Pd2NiPtSi2 (P-4m2), 1 + 1 superlattice | N12 | density of states within about 0.4 eV of the Fermi level: 0.205 states/eV per atom
ordered InSe0.5S0.5 (P4/nmm), superlattice period 2 + 2 | HSE06 hybrid DFT | density of states within about 0.4 eV of the Fermi level: 0.382 states/eV per atom
CuF2 (P42/mnm) | v2-sregTM | density of states within about 0.4 eV of the Fermi level: 0.330 states/eV per atom | spin polarisation near the Fermi level: -97.28 % | largest spin moment on one atom: 0.777 μB; vs measured: CuF2 (P21/c): ordered moment 0.75 μB (for Cu, at 1.9 K, by neutron diffraction, on a powder)
HfZrCSi (Pm) | r2SCAN meta-GGA | density of states within about 0.4 eV of the Fermi level: 0.310 states/eV per atom
Ag8InSbBi2 (P-4m2), superlattice period 2 + 2 | DFT (PBEsol) | density of states within about 0.4 eV of the Fermi level: 0.317 states/eV per atom
ordered Ba0.5Ca0.5Au3Ga (P4mm), superlattice period 1 + 1 | DFT (PBEsol) | density of states within about 0.4 eV of the Fermi level: 0.415 states/eV per atom
YTiGe (P4/nmm) | HSE06 hybrid DFT | density of states within about 0.4 eV of the Fermi level: 0.693 states/eV per atom
ScCoZn (Imma) | r2SCAN meta-GGA | density of states within about 0.4 eV of the Fermi level: 0.801 states/eV per atom
ordered YSn0.5Ge0.5 (Amm2), superlattice period 1 + 1 | rMS-RPBEl | density of states within about 0.4 eV of the Fermi level: 0.515 states/eV per atom
AuAlZn (P4/nmm), superlattice period 3 + 3 | optPBE-vdW | density of states within about 0.4 eV of the Fermi level: 0.348 states/eV per atom
Sc3Sb2Te (P-3m1) | vdW-DF3-opt1 | density of states within about 0.4 eV of the Fermi level: 0.454 states/eV per atom
Y8ON (C2), 1 + 1 superlattice | vdW-DF-cx | density of states within about 0.4 eV of the Fermi level: 1.305 states/eV per atom